Calculated properties

At the DFT-HSE06 level, a neutral Ti self-interstitial (Ti_i) in tetragonal ScHf2Zr4Ti in P4/mmm (periodic cell with 32 atoms) shows a DOS within ~0.4 eV of EF of 1.142 states/eV per atom.
At the DFT-r2SCAN level, monoclinic CdAg5Al10 in Cm (far configuration) shows a DOS within ~0.4 eV of EF of 0.321 states/eV per atom.
According to OFR2, TaPtSSe3 in P3m1 has a DOS within ~0.4 eV of EF of 0.326 states/eV per atom.
According to DFT-HSE06, Ge substituting for Bi in Bi6O8S in R-3 (8.33% Ge) has a calculated widest gap in the density of states around EF of 2.540 eV and a calculated occupied-unoccupied gap of 0.000 eV.
According to rVV10, Fe substituting for Mo (site 1 of 3) in WMo3S6Te2 in Pm (1 in 6) has a total magnetic moment per cell of 2 μB and a largest single-site spin moment (m_max) of 1.840 μB.
According to r2SCAN+D4, Cd3HgS2Se2 in R3m (remark: doubtful: it includes the strain energy of another functional's geometry) has a ΔHf of -0.65 eV/atom.
According to optB88-vdW, Se-site P (PSe) (site 2 of 2) in trigonal Zr3S3Se2Te in P3m1 (12.5% P doping) has a DOS within ~0.4 eV of EF of 0.163 states/eV per atom.
According to DFT-r2SCAN, Ta in Im-3m has a R(589 nm) of 41.69 % and an optical constant n at 193 nm of 1.315. Experimentally, it has a refractive index of 2.1 (at 590 nm).
According to MACE-MPA-0 (machine-learned potential), the (100) surface plane of monoclinic Ca3PdZn8 in C2/m (4.4 Å thick layer) has a specific surface energy of 0.74 J/m².
According to DFT-PBEsol, tetragonal MgCu2GeTe4 in I-42m has a calculated occupied-unoccupied gap of 0.093 eV.
At the DFT-PBEsol level, a neutral Ta monovacancy (VTa) in trigonal HfZr2TaN4 in P3m1 (supercell size: 32 atoms, reference: pure elements) shows a defect formation energy of 2.98 eV.
According to MACE-MPA-0 (machine-learned potential), tetragonal NpCu2Ge2 in I4/mmm has a ΔHf of -0.15 eV/atom.
According to DFT-PBEsol, C substituting for O in Mg2GeO4 in Fd-3m (1 in 32) (remark: doubtful: two programs disagree under PBEsol) has a largest single-site spin moment (m_max) of 1.032 μB.
According to DFT-r2SCAN, orthorhombic BaMgTe2O7 in Ama2 has a calculated widest gap in the density of states around EF of 2.759 eV and a calculated occupied-unoccupied gap of 2.759 eV.
At the DFT-HSE06 level, trirutile magnesium tantalate shows a calculated widest gap in the density of states around EF of 4.375 eV and a calculated occupied-unoccupied gap of 4.375 eV. Experiment gives it a band gap of 4.28 eV (absorption edge in optical transmission).
At the DFT-HSE06 level, orthorhombic Au5Ag3In6Sn2 in Pmm2 shows a DOS within ~0.4 eV of EF of 0.282 states/eV per atom.